First-principles data

DFT-LDA predicts that LaMo2Ga2C [P4/mmm] has a density of states within about 0.2 eV of the Fermi level of 0.470 states/eV per atom.

Stillinger-Weber (force field) gives Cd5Se3Te3Zn [P3m1] a shear modulus (Hill average) of 24.97 GPa, a Young's modulus (Hill average) of 64.13 GPa, an elastic constant C11 of 82.76 GPa, an elastic constant C12 of 33.37 GPa, an elastic constant C13 of 30.67 GPa and an elastic constant C33 of 90.56 GPa.

GGA-PBEsol gives Ag5AlF8 [C2/m] (remark: without LO-TO splitting) a highest zone-center phonon of 568 cm-1.

GGA-PBEsol predicts that delafossite CuInO2 [R-3m] has a lowest optical phonon at the zone centre (negative if imaginary) of 125.2 cm⁻¹.

SevenNet-l3i5+D3(BJ) (machine-learned potential) gives In2S5Si2Te [Cm] a shear modulus (Hill average) of 16.47 GPa, a Young's modulus (Hill average) of 42.18 GPa, a highest zone-centre vibration of the computed cell of 563.5 cm⁻¹, an energy of mixing from InSiTe3 and InSiS3 in the P-31m structure of 6.591 meV/atom and a Poisson's ratio (Hill average) of 0.281.

OFR2 gives MnV2 [I41/amd] (remark: doubtful) a magnetic moment of 0.52 μB/atom.

GGA-PBEsol gives Al2NP [Pmn21] (+2% biaxial strain in the (001) plane) (remark: without LO-TO splitting) a highest zone-center phonon of 596 cm-1.

GGA-PBEsol predicts that AgCOsY2 [P4/mmm] has an elastic constant C33 of 473.9 GPa, an elastic constant C44 of 41.58 GPa, a Poisson's ratio (Hill average) of 0.285, a longitudinal speed of sound in a polycrystal of 4.987 km/s, a transverse speed of sound in a polycrystal of 2.733 km/s and an elastic Debye temperature of 341.2 K.

GGA-PBEsol gives Cu3InSe2Sn [R-3m] a calculated band gap of 0.00 eV.

HSE12 predicts that GaMn2W [Fm-3m] has a lowest optical phonon at the zone centre (negative if imaginary) of 148.1 cm⁻¹.

r²SCAN predicts that GeSb4SiZn2 [I-4] (remark: without LO-TO splitting) has a highest zone-center phonon of 332 cm-1.

r²SCAN gives BrClH2O2PbSr [Cm] (+1% axial strain in the [100] direction) a longest distance from Sr to its first shell of neighbours of 2.559 Å and a mean transverse strain of -0.258 %.

GGA-PBEsol gives BaIr2Ru [R3m] a formation energy of 0.18 eV/atom.

r²SCAN gives K2PtS2 [Cmc21] (P = 4 GPa) a lowest optical phonon at the zone centre (negative if imaginary) of 24.58 cm⁻¹, a mean electronic relative permittivity of 5.022 and a long-wavelength refractive index (mean over directions) of 2.241.

GGA-PBEsol predicts that Al3NPAs [P3m1] (+1% uniaxial strain along [1-100]) has a lowest optical phonon at the zone centre (negative if imaginary) of 47.21 cm⁻¹.

r²SCAN predicts that CoFe2Mn2Ni [P4mm] (remark: without LO-TO splitting) has a highest zone-center phonon of 299 cm-1.

r²SCAN gives SeV [P63/mmc] (-1% axial strain in the [0001] direction) (remark: not the ground state) a magnetic moment of 1.49 μB/atom.

PET-MAD-S 1.6 (machine-learned potential) predicts that Cd4HgSeTe4 [I-4] has a lowest optical phonon at the zone centre (negative if imaginary) of 32.17 cm⁻¹.

vdW-DF2 predicts that As2Mo [C2/m] (P = 5 GPa) has a density of states within about 0.2 eV of the Fermi level of 0.354 states/eV per atom.

r²SCAN predicts that ordered In0.75Ga0.25N [P-4m2] has a lattice constant a of 3.439 Å, a lattice constant c of 9.815 Å, a density of 6.727 g/cm³ and a mean distance to the nearest neighbour of 2.094 Å.

GGA-PBEsol predicts that CdCoSe4Sn [I-4] (remark: not the ground state) has a formation energy of -0.25 eV/atom.

PBEsol+DMFT gives VW [Fd-3m] (biaxial ε_∥ = +1.5%, (111) plane) a largest lasting moment of a d shell in the paramagnet of 0.234 μB, a largest instantaneous moment of a d shell of 1.855 μB and a mass enhancement of the quasiparticles of 1.200.

PET-OMat-S (machine-learned potential) predicts that O4ScV [P2/c] has a volume of 10.9 Å³/atom. When O4ScV (I41/amd) is measured, the volume is 11.79 Å³/atom (296 K, diffraction).

r²SCAN predicts that HfHgTe2 [P3m1] has a formation energy of -0.70 eV/atom.